DFT results

Compound	Symmetry	Case	Method	Remark	Highest Γ-point phonon frequency [cm^-1]	lab value
CaPdAlSi2	I-4m2	biaxially strained by +1.2% in the (100) plane	SevenNet-l3i5 (machine-learned potential)	without LO-TO splitting	398	-
ThSi2-type yttrium disilicide	-	under uniaxial strain of -3% in the [100] direction	DFT-PBEsol	without LO-TO splitting	451	-
Mn2FeGa	F-43m	-	DFT-r2SCAN	doubtful; without LO-TO splitting	280	-
MgRuPdIn	F-43m	biaxially strained by -2.4% in the (111) plane	DFT-r2SCAN	without LO-TO splitting	304	-
ZnTa2O6	C2/m	on the lattice of CdTa2O6	r²SCAN+D3(BJ)	without LO-TO splitting	849	-
IrCo7	Fm-3m	on the lattice of IrRh7	DFT-r2SCAN	without LO-TO splitting	178	-
MgSiO3	Ibam	-	DFT-HSE06	without LO-TO splitting	1126	MgSiO3 (R-3): highest zone-centre phonon 802 cm⁻¹ (powder, 293 K, Raman spectroscopy)
TaW2Ru	C2/m	-	SevenNet-l3i5 (machine-learned potential)	without LO-TO splitting	211	-
HfAl5	Cmmm	under uniaxial strain of +2% in the [001] direction	DFT-HSE06	without LO-TO splitting	316	-
MgNi2Al	P4/mmm	-	HSE12s	without LO-TO splitting	322	-
SrCu2Zn	R-3m	-	SevenNet-l3i5 (machine-learned potential)	without LO-TO splitting	201	-
TiGeN2O	Cc	-	SevenNet-0 (machine-learned potential)	without LO-TO splitting	832	-